First-principles data

With r²SCAN+D3(BJ), we obtain for a substitutional Cl impurity at the I site (site 2 of 2) in β-BiI (1 of 12 replaced) a calculated widest gap near the Fermi level of 1.032 eV and a calculated gap between filled and empty levels of 1.032 eV. In the lab, BiI (C2/m) shows a band gap of 0.14 eV (ARPES on cleaved).

With optB88-vdW, we obtain for a substitutional Ag impurity at the Cd site in ordered CdSn0.5Si0.5As2 in I-42m (1 of 8 replaced) a density of states within about 0.4 eV of the Fermi level of 0.219 states/eV per atom.

Calculations on SrAu2Al2 in P4/nmm with HSE06 yield a density of states within about 0.4 eV of the Fermi level of 0.398 states/eV per atom.

With r²SCAN+D3(BJ)-ATM, we obtain for Cs2KLi3Se3O12 in Imm2 (remark: doubtful) a hole mass (harmonic mean over directions) of 2.494 m_e.

With r2SCAN, we obtain for SrZrSe3 in Pnma a formation energy of -1.89 eV per atom.

Calculations on Rb2LiTiCl6 (10-10) in P-3m1 (18.1 Å thick film) with SOGGA (remark: doubtful: it includes the strain energy of another functional's geometry) yield a surface energy of 0.10 J/m².

Calculations on InSn2Sb (110) in I-42d (7.0 Å thick film) with LDA yield a density of states within about 0.2 eV of the Fermi level of 0.239 states/eV per atom.

With PET-OMat-S (machine-learned potential), we obtain for Rh3Cu7 in C2/m (remark: without LO-TO splitting) a highest zone-center phonon frequency of 248 cm⁻¹.

With r2SCAN, we obtain for CaBi (10-10) in P6_3/mmc (16.8 Å thick film) a surface energy of 0.54 J/m².

With r2SCAN, we obtain for Zr6AlAs2 in P-62m a lattice constant a of 7.368 Å, a lattice constant c of 3.902 Å, a density of 6.556 g/cm³, a mean distance to the nearest neighbour of 2.809 Å and a shortest distance between two atoms of 2.701 Å.

With HSE06, we obtain for HfOsP in P31m a density of states within about 0.4 eV of the Fermi level of 0.339 states/eV per atom.

With LDA, we obtain for a neutral O monovacancy in YAlO2S in P4mm (periodic cell with 40 atoms) (remark: doubtful) a calculated widest gap near the Fermi level of 1.554 eV.